Formula  Space group  Functional  Mean atomic volume [Å^3/atom]  measured
LiBaInP2  P21/c  PBE  25.3  -
Np4As2Te  I-42d  PBE  24.8  -
EuZn2Si2  I4/mmm  r²SCAN  18.2  -
olivine-type LiYGeO4  -  HSE06  12.7  -
Fe3AsO6  P1  r²SCAN  10.1  -
Rb3SrCa2Bi3  Pmmn  PBE  45.5  -
ZrNCl  R-3m  rev-vdW-DF2  17.4  volume = 17.29 Å³/atom (diffraction)
TlZnF3  Pm-3m  r2SCAN+rVV10  13.8  -
KLi2PS4  I-42m  r2SCAN+rVV10  21.0  -
W7Al2  P-3m1  r²SCAN  15.6  -
AlSbO4  P2/c  PBE  10.4  -
Ba2Co2O5  I4/mmm  r²SCAN  13.8  -